We ran r²SCAN on ScZr2P3 (Pnma) and found that its atomic volume is 19 Å^3/atom.
When Bi2MgO4 (P42/mbc) is calculated with r²SCAN, the atomic volume is 16 Å^3/atom.
We ran r²SCAN on YbRu2O6 (P-31m) and found that its atomic volume is 12 Å^3/atom.
We ran r²SCAN on Y2NbB6 (P6/mmm) and found that its atomic volume is 11 Å^3/atom.
When Nb2MoAu (P4/mmm) is calculated with r²SCAN, the atomic volume is 17 Å^3/atom.
We ran r²SCAN on Rh4Pd (Immm) and found that its atomic volume is 14 Å^3/atom.
We ran r²SCAN on GdFe2AsN (Cmcm) and found that its atomic volume is 14 Å^3/atom.
When Cu2Au7 (P-31m) is calculated with r²SCAN, the atomic volume is 16 Å^3/atom.
When CsHgInI4 (P21/m) is calculated with r²SCAN+rVV10, the atomic volume is 45 Å^3/atom.
When C14H10O4Sn (P-1) is calculated with r²SCAN+rVV10, the atomic volume is 11 Å^3/atom.
When Sr3Th2HfP6 (C2/m) is calculated with r²SCAN+rVV10, the atomic volume is 26 Å^3/atom.
When FePt5Ag2 (I4/mmm) is calculated with r²SCAN, the atomic volume is 15 Å^3/atom.
We ran r²SCAN on Pt5Al3 (Cmmm) and found that its atomic volume is 15 Å^3/atom.
We ran r²SCAN on NiRuZnGa (F-43m) and found that its atomic volume is 13 Å^3/atom.
When LiMnTeO6 (P312) is calculated with r²SCAN, the atomic volume is 11 Å^3/atom.
We ran r²SCAN on Ti2Pd3Sn (P-3m1) and found that its atomic volume is 16 Å^3/atom.
When Hf2Zr8Ti (C2/m) is calculated with r²SCAN, the atomic volume is 23 Å^3/atom.
We ran r²SCAN on SrAu6Ga2 (C2/m) and found that its atomic volume is 21 Å^3/atom.
We ran r²SCAN on LaZn3Ga2 (C2/m) and found that its atomic volume is 19 Å^3/atom.
We ran r²SCAN on Sr3Pt4Ga4 (Immm) and found that its atomic volume is 22 Å^3/atom.
We ran r²SCAN on Zr2CSb (R-3m) and found that its atomic volume is 18 Å^3/atom.
We ran r²SCAN on indium metal (Cmce) and found that its atomic volume is 29 Å^3/atom. In the lab, In (I4/mmm) shows a volume of 26.02 Å³/atom (diffraction).
We ran r²SCAN+U on ScAlV2O6 (P1) and found that its atomic volume is 10 Å^3/atom.
We ran r²SCAN on K2MgCl3F (Immm) and found that its atomic volume is 23 Å^3/atom.
When Ti2RuIr (P4/mmm) is calculated with r²SCAN, the atomic volume is 15 Å^3/atom.
We ran r²SCAN on Ta3Ir4Al (P4/mmm) and found that its atomic volume is 15 Å^3/atom.
We ran r²SCAN on Sc5Ru4Cu (P4/mmm) and found that its atomic volume is 16 Å^3/atom.
We ran r²SCAN on Cs3Cd2SnF9 (P-3m1) and found that its atomic volume is 19 Å^3/atom.
When Ir2Pd3 (R-3m) is calculated with r²SCAN, the atomic volume is 15 Å^3/atom.
When PaCu4Al2 (I4/mmm) is calculated with r²SCAN, the atomic volume is 15 Å^3/atom.
When Cs3NdCr3O12 (C2/c) is calculated with r²SCAN, the atomic volume is 19 Å^3/atom. Experimentally, it has a volume of 18.92 Å³/atom (diffraction).
When AlTi3N4 (Pm-3m) is calculated with r²SCAN, the atomic volume is 9 Å^3/atom.